Simulation summary

Zr2Ag3 (space group I4/mmm); LDA (remark: doubtful: it includes the strain energy of another functional's geometry); E_f -0.08 eV/atom
Ti₂CrIr (space group Fm3̄m); PET-OMat-S (machine-learned potential); V/N 14.4 Å^3/atom
KHgSe, (001) surface slab, ≈7-Å-thick layer, indices in the ordered crystal's lattice basis; PBEsol; EA 2.42 eV
TaW₂MoP₄ (space group P6̄m2); SevenNet-l3i5 (machine-learned potential); E_f -0.70 eV/atom
ZrNi₂In₅(100) (space group I4/mmm), 4.3 Å slab; LDA; average DOS within approximately ±0.2 eV of the Fermi level 0.878 states/eV per atom
HfCu₂(112̄0) (space group P6/mmm), 12.7 Å slab; HSE06 (remark: doubtful: it includes the strain energy of another functional's geometry); surface energy σ 1.97 J/m^2
Sr3Nb2O7 (space group I4/mmm), neutral Nb interstitial, 24-atom cell; LDA; average DOS within approximately ±0.4 eV of the Fermi level 0.464 states/eV per atom
manganese hexafluorotitanate(001) (space group Fm3̄m), 15.8 Å slab; WC; EA 5.10 eV
La3YO6 (space group P-6m2), neutral Y-on-La antisite (site 2 of 3), 30-atom cell; r2SCAN; average outward displacement of the defect's nearest neighbors -0.112 Å; max. displacement of host atoms 0.113 Å
MgMo2Si2 (space group P4/mbm), (100) surface, 13.2 Å film; r2SCAN; avg. NN distance rNN 2.490 Å; film thickness (nucleus to nucleus) 11.80 Å; minimum distance between any two atoms 2.408 Å
WMo₈(101) (space group I4/mmm), 8.9 Å slab; PBEsol; work function 3.98 eV
Cs₄IrRhBr₁₀ (space group I4/mmm); PBEsol (remark: doubtful: the cell and its end members may not have kept one structure); E_mix (ref. Cs₂RhBr₅ and Cs₂IrBr₅, both P4/mmm) -2.596 meV/atom
CaSbF₆ (space group R3̄); r2SCAN (remark: doubtful: the cells may differ in a second way, such as a distortion that only some of them made, so their differences needn't come from the stated change); average DOS within approximately ±0.2 eV of the Fermi level 0.574 states/eV per atom
SrZn₂AlSi (space group I4mm); PBEsol; average DOS within approximately ±0.4 eV of the Fermi level 0.242 states/eV per atom
ZrS₂I₂ (space group P1̄), two-dimensional structure, 1 ML; PET-OMAD-S+D3(BJ) (machine-learned potential); E_f -1.16 eV/atom
calcium nitride(112̄0) (space group P3̄m1), 11.5 Å slab; HSEsol; calculated VBM–CBM gap 1.49 eV; vs experiment: bulk Ca3N2 (α, anti-bixbyite, Ia-3): band gap = 1.55 eV
kesterite-type copper zinc germanium sulfide, Pd dopant on a Zn site (Pd_Zn), sublattice concentration 1/5; HSE06 (remark: doubtful: a hybrid seldom loses a moment, so this one has probably kept a false state from its start); calculated width of the largest electronic gap close to EF 1.165 eV; calculated energy gap between occupied and unoccupied states 0.296 eV; total spin magnetic moment of the cell 0.000 μB; maximum spin magnetic moment on a single atom 0.009 μB; vs experiment: undoped Cu2ZnGeS4 (I-4): band gap = 2.11 eV (10 K, optical transmission)
CoCu5Al (space group I4mm); PBEsol; average DOS within approximately ±0.2 eV of the Fermi level 0.587 states/eV per atom; spin polarization ratio near the Fermi energy -47.68 %; maximum spin magnetic moment on a single atom 1.604 μB
Sr2Ca2Bi2S (space group I4/mmm), (100) surface, 5.2 Å film; HSE12 (remark: doubtful: it includes the strain energy of another functional's geometry); surface energy σ 0.45 J/m^2
Ta2NbWS8 (space group P3m1), neutral W vacancy, 48-atom cell, from the pure elements; HSE06 (remark: doubtful: it includes the strain energy of another functional's geometry); E_f 6.65 eV
TlZnCl3 (space group C2/m); HSE12; calculated smallest direct gap 5.588 eV
La3Ni4Ga2 (space group C2/m), (010) surface, 4.2 Å film; PBEsol; surface energy σ 1.24 J/m^2
Pd₅Ag₂Au (space group Cmmm); rVV10; calculated VBM–CBM gap 0.00 eV
Sn₂SSe (space group Pmc2₁), two-dimensional structure, 1 ML; LDA; ionization energy 4.79 eV